Calculated properties

Compound  Space group  System  observed  Method  Remark  Result
monoclinic Zn2HgBeTe4  Pm  -  -  HSE06@PBE  -  computed max. energy gap near EF 1.683 eV; computed gap between the highest occupied and lowest unoccupied levels 1.683 eV
LuNaSSe  I41md  -  -  PBE0  -  computed max. energy gap near EF 3.518 eV; computed gap between the highest occupied and lowest unoccupied levels 3.518 eV
GeSb2Te4  R3m  -  -  rev-vdW-DF2  -  computed max. energy gap near EF 0.251 eV; computed gap between the highest occupied and lowest unoccupied levels 0.251 eV
orthorhombic SiSn  Imm2  neutral Si on the Sn site (Si_Sn) (site 2 of 3), cell size N_atoms = 30  -  HSE06  -  computed max. energy gap near EF 0.430 eV; computed gap between the highest occupied and lowest unoccupied levels 0.430 eV
orthorhombic Al5P2As2Sb  Imm2  -  -  HSE06  -  computed max. energy gap near EF 1.572 eV; computed gap between the highest occupied and lowest unoccupied levels 1.572 eV
rhombohedral Al2GaInO6  R3  Sn at the Ga position (Sn_Ga), 1/4 substitution  -  LDA  -  computed max. energy gap near EF 2.352 eV; computed gap between the highest occupied and lowest unoccupied levels 0.000 eV
Na2ZnS2  Ibam  neutral Zn vacancy, 30-atom cell  -  GGA-PBE  doubtful: the moment doesn't fit the electron count, so bands are partly filled on this k-mesh  computed max. energy gap near EF 2.468 eV; computed gap between the highest occupied and lowest unoccupied levels 0.000 eV
erniggliite (Tl2As2SnS6)  -  neutral S on the Tl site (S_Tl), cell size N_atoms = 33  undoped Tl2As2SnS6 (P-3): band gap 1.68 eV (powder, diffuse reflectance)  HSE06@PBE  doubtful  computed max. energy gap near EF 0.970 eV
orthorhombic Zr2SrBaO6  Imm2  -  -  LDA  -  computed max. energy gap near EF 3.412 eV; computed gap between the highest occupied and lowest unoccupied levels 3.412 eV
monoclinic Pb2TeO5  C2/c  -  -  GGA-PBEsol  -  computed max. energy gap near EF 2.065 eV; computed gap between the highest occupied and lowest unoccupied levels 2.065 eV
monoclinic Mg3AsSb  Pm  Na at the Mg position (Na_Mg) (10-fold site), 1/18 substitution  -  PBEsol+D3  -  computed max. energy gap near EF 0.260 eV; computed gap between the highest occupied and lowest unoccupied levels 0.000 eV
W2Se3Te  P3m1  Bi substituting for W (next to 6 Se), 1 in 8  -  LDA  -  computed max. energy gap near EF 0.293 eV; computed gap between the highest occupied and lowest unoccupied levels 0.000 eV